With DFT-r2SCAN, we obtain for RbNb<sub>6</sub>S<sub>8</sub> (space group P-3, trigonal) a volume per atom of 18.6 Å3/atom. Calculations on a TiV<sub>15</sub>O<sub>24</sub>(01-1) slab (space group P1, triclinic) (on: anion) with r²SCAN+U yield an adsorption energy of atomic hydrogen on a surface anion of -0.41 eV. Calculations on Sr<sub>2</sub>Au<sub>3</sub>Sb (space group Fmmm, orthorhombic) with DFT-r2SCAN yield a volume per atom of 26.9 Å3/atom. With DFT-r2SCAN, we obtain for Au7Ga2 (space group P-62m) (remark: with most of the surface rearranged) an elongation of the Wulff polyhedron of 1, a degree of flatness of the equilibrium particle shape of 1.037, an area-weighted mean surface energy from the Wulff construction of 0.79 J/m^2, an E<sub>f</sub> of a 5 nm nanoparticle of 0.026 eV/atom and a particle sphericity from the Wulff construction of 0.98. Calculations on Zn<sub>2</sub>TaN<sub>3</sub> (space group Cmc2<sub>1</sub>, orthorhombic) with DFT-r2SCAN yield an electronic dielectric permittivity ε<sub>el</sub> (r2SCAN meta-GGA) of 6.37. Calculations on Pd<sub>7</sub>Ga<sub>3</sub> (space group C2/m, monoclinic) with DFT-r2SCAN yield a density of 10.80 g/cm3, an E<sub>hull</sub> (compound itself excluded from the hull) of 1 meV per atom, a cohesion energy of 4.30 eV/atom and a total DOS at the Fermi energy of 0.28 per eV per atom. With DFT-r2SCAN, we obtain for a Zr<sub>6</sub>PtSn(221) slab (space group Pm-3, cubic) a surface energy of 1.74 J/m^2. With r²SCAN+rVV10, we obtain for HgIn<sub>4</sub>Se<sub>3</sub> (space group P1, triclinic) (ISPIN = 1) a density of 6.59 g/cm3, a cohesion energy of 2.83 eV/atom and a total DOS at the Fermi energy of 0.106 per eV per atom. With RPA, on RPBE's structures, we obtain for a Ni<sub>2</sub>BeSi(110) slab (space group Fm-3m, cubic) a RPA adsorption energy of H of -0.48 eV, a CO adsorption energy (RPA) of -0.77 eV and an E<sub>ads</sub>(H) − E<sub>ads</sub>(CO) (RPA) of 0.29 eV. Calculations on a MgZr<sub>8</sub>(301) slab (space group I4/mmm, tetragonal) with DFT-r2SCAN yield a vacuum work function of 4.13 eV. Calculations on Ta<sub>4</sub>VSi<sub>3</sub> (space group I4/mcm, tetragonal) with DFT-r2SCAN yield a density of 11.78 g/cm3, an E<sub>hull</sub> (compound itself excluded from the hull) of 43 meV per atom, a cohesion energy of 6.96 eV/atom and a total DOS at the Fermi energy of 0.42 per eV per atom. Calculations on PbFCl-type BaIF with DFT-r2SCAN yield a modulus of rigidity (G) of 16 GPa and a Young's modulus of 40 GPa. Calculations on TlFeMo<sub>2</sub>O<sub>8</sub> (space group Pnma, orthorhombic) with r²SCAN+U+rVV10 yield an enthalpy of formation of -1.77 eV/atom. With DFT-r2SCAN, we obtain for Rb<sub>3</sub>GeSe<sub>3</sub> (space group C2/c, monoclinic) an electronic dielectric permittivity ε<sub>el</sub> (r2SCAN meta-GGA) of 4.15. With DFT-r2SCAN, we obtain for a La<sub>2</sub>In(10-10) slab (space group P-6m2, hexagonal) a surface energy of 0.91 J/m^2. Calculations on a L12 TiPd<sub>3</sub>(110) slab with DFT-r2SCAN yield a vacuum work function of 4.36 eV. Calculations on La<sub>2</sub>SnO<sub>5</sub> (space group Pnma, orthorhombic) with an estimate of Ce³⁺'s light (r²SCAN+U ΔSCF and a learned potential's force constants) (remark: in a strongly distorted host) yield an estimated Stokes shift for trivalent cerium of 0.68 eV and an estimated bandwidth of each component of the Ce³⁺ emission doublet at room temperature of 349 meV. With B3LYP, we obtain for Zn<sub>16</sub>O<sub>15</sub>Se (space group Cm, monoclinic) a magnetic moment per atom of 0.00 μB/atom. Calculations on the (110) surface of B20 RhSi (space group P213) with DFT-r2SCAN yield a vacuum work function of 5.07 eV. Calculations on a Ca<sub>3</sub>Ti<sub>2</sub>O<sub>7</sub>(110) slab (space group I4/mmm, tetragonal) with band alignment in G0W0 (on r²SCAN's bands) (remark: about 1.2 eV less on a face of like energy; the crystal distorts in a learned potential) yield a G₀W₀ ionization energy (IE) of the lowest-energy facet of 7.17 eV and an EA (G0W0) of 3.26 eV. With r²SCAN+rVV10, we obtain for fcc Cd a volume per atom of 21.1 Å3/atom. In experiments on Cd (P63/mmc), the volume is 21.59 Å³/atom (diffraction). With DFT-r2SCAN, we obtain for an YTh<sub>3</sub>N(110) slab (space group Pm-3m, cubic) a vacuum work function of 3.00 eV. Calculations on NiNb<sub>4</sub>Se<sub>8</sub> (space group P6<sub>3</sub>/mmc, hexagonal) with DFT-r2SCAN yield a density of 6.65 g/cm3, an E<sub>hull</sub> (compound itself excluded from the hull) of -11 meV per atom, a cohesion energy of 4.85 eV/atom and a total DOS at the Fermi energy of 0.32 per eV per atom. With r²SCAN+rVV10, we obtain for the (1-10) surface of KBa3Ga5Se10Cl2 (space group P1) a surface energy of 0.49 J/m^2.